## Ca4AuZn3 (Pmm2)
r²SCAN results
average volume per atom: 26 Å3/atom

## Ag2PbRhF8 (P2/m)
r²SCAN results
net spin moment: 0.1 μ_B/atom

## TaS2 (R-3m)
r²SCAN+rVV10 results
abs(C_Q) for S: 1.76 MHz
frequency of the uppermost S NQR line: 0.879 MHz

## CuInSnSe4 (I-4)
r²SCAN+rVV10 shifted to the HSE06 gap results
refractive index n (λ → ∞): 2.90
electronic dielectric constant: 8.41
n at 589 nm: 3.38
birefringence Δn at long wavelengths: 0.043
birefringence at 589 nm: 0.208
direct absorption onset at α = 1 μm⁻¹: 1.29 eV

## Pb2V3O9 (P1)
r²SCAN+U results
elastic tensor component C45: -0.6 GPa
elastic tensor component C46: 3.6 GPa
elastic tensor component C56: -0.8 GPa

## Na2MgI2Br2 (Cmmm)
r²SCAN+rVV10 results
abs(C_Q) for Mg: 0.416 MHz
frequency of the uppermost Mg NQR line: 0.123 MHz
V_zz(I): -7.51 ×10²¹ V/m²
quadrupole asymmetry parameter for iodine: 0.40
abs(C_Q) for I: 125 MHz
frequency of the uppermost I NQR line: 36.4 MHz

## MgV6Ge6 (P6/mmm)
r²SCAN results
average volume per atom: 15 Å3/atom

## CrMnRhZn (F-43m)
r²SCAN results
Cr 3d PDOS at E_F (states/eV/Cr atom): 0.32
Mn 3d PDOS at E_F (states/eV/Mn atom): 0.21
Rh 4d PDOS at E_F (states/eV/Rh atom): 0.34
Zn 3d PDOS at E_F (states/eV/Zn atom): 0.008

## MgRu2P2 (I4/mmm)
r²SCAN results
bulk elastic modulus: 173 GPa

## Sc6BiP2Se3 (C2/m)
r²SCAN results
average Bader volume of Sc: 11.4 Å³
average Bader volume of Bi: 35.5 Å³
average Bader volume of P: 28.6 Å³
average Bader volume of Se: 30.4 Å³

## FeV2O4 (C2/c)
HSE results
maximum magnitude of the atomic-sphere moment μ(Fe): 3.33 μB
maximum magnitude of the atomic-sphere moment μ(V): 1.53 μB
measured: FeV2O4 (spinel, Fd-3m): ordered moment 0.85 μB (for V)

## C10H24BrN2NaO5 (C2)
r²SCAN+rVV10 shifted to the HSE06 gap results
direct absorption onset at α = 1 μm⁻¹: 6.50 eV
calculated optical absorption onset relative to E_g: 0.07 eV
direct absorption onset at α = 10 μm⁻¹: 6.77 eV
α_dir(589 nm): 0.00 per μm
ideal solar cell efficiency for a 0.5 μm thick absorber with direct absorption only: 0.0 %

## C18H32N8O2 (P-1)
r²SCAN+rVV10 results
average Bader charge of C: 0.27 e
average Bader charge of H: 0.09 e
average Bader charge of O: -1.17 e
average Bader charge of N: -0.69 e

## RbRu(NH3)6(ClO4)2Cl2 (R-3)
r²SCAN+rVV10 results
per-atom electron population of the occupied Rb(4p) states: 6.0
normalized first moment of the occupied Rb 4p projected density of states about the VBM: -9.39 eV
per-atom electron population of the occupied Ru(4d) states: 6.4
normalized first moment of the occupied Ru 4d projected density of states about the VBM: -1.70 eV
per-atom electron population of the occupied O(2p) states: 4.7
normalized first moment of the occupied O 2p projected density of states about the VBM: -4.24 eV

## K2NaSbF6 (P21/c)
r²SCAN results
per-atom electron population of the occupied F(2p) states: 5.7
normalized first moment of the occupied F 2p projected density of states about the VBM: -3.76 eV

## Ti3Cu4In2 (P-3m1)
r²SCAN results
CIELAB lightness L*: 75
redness (a*): 0.00
color parameter b*: 1
CIE 1976 a,b chroma: 1